Compound	Space group	Case	observed	Functional	Remark	Result
Pd2ZrSi2	I4/mmm, No. 139	-	-	LDA	-	calculated band gap 0.00 eV
GaRuSr2	R3m, No. 160	at 1.5 GPa	-	LDA	-	density of states within about 0.2 eV of the Fermi level 0.845 states/eV per atom; mean Fermi velocity 3.230 10⁵ m/s
CuAuCo	P3m1, No. 156	-	-	LDA	-	net moment 0.54 μB per atom
MgScIrSi	F-43m	-	-	PET-OMat-S (machine-learned potential)	-	lowest optical phonon at the zone centre (negative if imaginary) 137.4 cm⁻¹; mean lattice thermal conductivity at 300 K 2.457 W/(m K); mean lattice thermal conductivity at 300 K with a single isotope of each element 2.480 W/(m K)
Cd2Si	Fm-3m, No. 225	-	-	HSE06	-	calculated band gap 0.00 eV
NiIrMnMo	Pmmm, No. 47	-	-	PBEsol	doubtful	Poisson's ratio (Hill average) 0.267; longitudinal speed of sound in a polycrystal 5.913 km/s; transverse speed of sound in a polycrystal 3.333 km/s; elastic Debye temperature 473.4 K
NiScSi	P-62m, No. 189	-	-	r²SCAN+rVV10	-	density of states within about 0.2 eV of the Fermi level 0.344 states/eV per atom
NiMo3	Pm-3n, No. 223	-	-	SOGGA	-	bulk modulus 277 GPa
Cu4Ca2SeS3	Cm, No. 8	-	-	HSE06	-	volume 18.1 Å³ per atom
CuYSi	P4/nmm, No. 129	-	CuYSi (P63/mmc): volume = 18.49 Å³/atom (diffraction)	r2SCAN	-	volume 18.3 Å³ per atom
MoGeO2	C2/m, No. 12	-	-	PBEsol	doubtful: it relaxed to a cell whose proportions differ from the given one's by over 8%	lowest optical phonon at the zone centre (negative if imaginary) 75.72 cm⁻¹
SnAuAg	I4mm, No. 107	-	-	r2SCAN	-	Drude plasma energy (mean over directions) 7.041 eV; Drude plasma energy (in the basal plane) 7.566 eV; Drude plasma energy (along c) 5.853 eV; resistivity times mean free path, ρλ (mean over directions) 11.89 10⁻¹⁶ Ω m²; resistivity times mean free path, ρλ (in the basal plane) 10.73 10⁻¹⁶ Ω m²; resistivity times mean free path, ρλ (along c) 15.16 10⁻¹⁶ Ω m²
Au6Cs2Se3S	Cm, No. 8	-	-	optB86b-vdW	doubtful: it includes the strain energy of another functional's geometry	energy of formation -0.43 eV per atom
Fe2Rh4SnPb	Cmmm	-	-	r2SCAN	-	density of states within about 0.4 eV of the Fermi level 0.468 states/eV per atom; spin polarisation near the Fermi level -40.88 %; highest zone-centre vibration of the computed cell 224.9 cm⁻¹; largest spin moment on one atom 3.401 μB; energy of mixing from FeRh2Sn and FeRh2Pb in the I4/mmm structure 2.331 meV/atom
TaMoRuPt	Pmmm	-	-	PET-MAD-S 1.6 (machine-learned potential)	-	lowest optical phonon at the zone centre (negative if imaginary) 101.4 cm⁻¹
CaSb2	P21/m, No. 11	-	-	HSE06	-	energy of formation -0.68 eV per atom